Simulation summary

Ga3AlP4 (gallium aluminum phosphide) (No. 215) was studied in PET-MAD-S 1.6 (machine-learned potential), where its volume equals 20.3 Å³ per atom.

Within r2SCAN meta-GGA, Ba3SrS4 (barium strontium sulfide) (No. 221) is found to have a volume of 32.1 Å³ per atom.

PtCu (Pmmn) was studied in EAM (force field), where its volume equals 12.9 Å³ per atom.

Tl (P63/mmc) was studied in PET-OMat-S (machine-learned potential), where its volume equals 31.5 Å³ per atom. As measured, it has a volume of 28.04 Å³/atom (5 K, diffraction).

β′-AuZn was studied in DFT (PBE), where its volume equals 16.2 Å³ per atom. In experiments on AuZn (Pm-3m), the volume is 15.58 Å³/atom (diffraction).

AlB2-type NbB2 (No. 191) (+1% uniaxial strain parallel to [11-20]) was studied in DFT (PBEsol), where its volume equals 9.1 Å³ per atom.

Within BLYP, intermetallic Ta2RuAl (No. 139) is found to have a volume of 16.9 Å³ per atom.

Within DFT (PBE), AuCu3-type LaPd3 is found to have a volume of 19.2 Å³ per atom. When it is measured, the volume is 18.85 Å³/atom (diffraction).

CaZn2As2 (calcium zinc arsenide) (No. 164) was studied in PET-MAD-S 1.6 (machine-learned potential), where its volume equals 20.8 Å³ per atom. As measured, CaZn2As2 (P-3m1) has a volume of 21.03 Å³/atom (diffraction).

Within DFT (PBE), CaF2-type PtGa2 (-2% equibiaxial strain in (110)) is found to have a volume of 17.9 Å³ per atom. When unstrained PtGa2 (Fm-3m) is measured, the volume is 17.21 Å³/atom (diffraction).

fluorite-type BaF2 was studied in DFT (PBEsol), where its volume equals 19.5 Å³ per atom. Experiment gives BaF2 (Fm-3m) a volume of 19.86 Å³/atom (diffraction).

Within DFT (PBEsol), ZrSiC2 (No. 156) is found to have a volume of 13.2 Å³ per atom.

Within DFT-LDA, TiSi2C3 (No. 119) is found to have a volume of 11.0 Å³ per atom.

Within r2SCAN meta-GGA, AlBPSb (No. 156) (+2.4% uniaxial strain parallel to [0001]) is found to have a volume of 19.9 Å³ per atom.

Within MS2, B1 TiC (at 12 gigapascals) is found to have a volume of 9.7 Å³ per atom. Experiment gives TiC (Fm-3m) at ambient pressure a volume of 10.13 Å³/atom (diffraction).

Within DFT (PBEsol), Ga2AlPAs2 (No. 119) is found to have a volume of 21.9 Å³ per atom.

Within PET-OMAD-S (machine-learned potential), intermetallic Ca3Tl2Cd (No. 164) is found to have a volume of 27.4 Å³ per atom.

Ta (No. 229) (-0.5% equibiaxial strain in (001)) was studied in spline MEAM (force field), where its volume equals 18.3 Å³ per atom. Experimentally, unstrained Ta (Im-3m) has a volume of 18.01 Å³/atom (diffraction).

Within rSCAN, GaAlSb2 (P-4m2) is found to have a volume of 29.2 Å³ per atom.

Within r²SCAN+rVV10, ScInN2 (scandium indium nitride) (No. 160) (at 2.5 gigapascals) is found to have a volume of 14.7 Å³ per atom.

intermetallic Ti2CuAl (No. 123) was studied in DFT (PBEsol), where its volume equals 14.7 Å³ per atom.

Within DFT-LDA, Cu3Au-type NbIr3 is found to have a volume of 14.3 Å³ per atom. Measurements on it find a volume of 14.75 Å³/atom (diffraction).

C54 TiSi2 (-0.75% uniaxial strain parallel to [010]) was studied in DFT-LDA, where its volume equals 13.4 Å³ per atom. In experiments on unstrained TiSi2 (Fddd), the volume is 14.14 Å³/atom (diffraction).

Within DFT (PBEsol), AlAs (aluminum arsenide) (+0.8% uniaxial strain parallel to [001]) is found to have a volume of 23.0 Å³ per atom. When unstrained AlAs (F-43m) is measured, the volume is 22.67 Å³/atom (diffraction).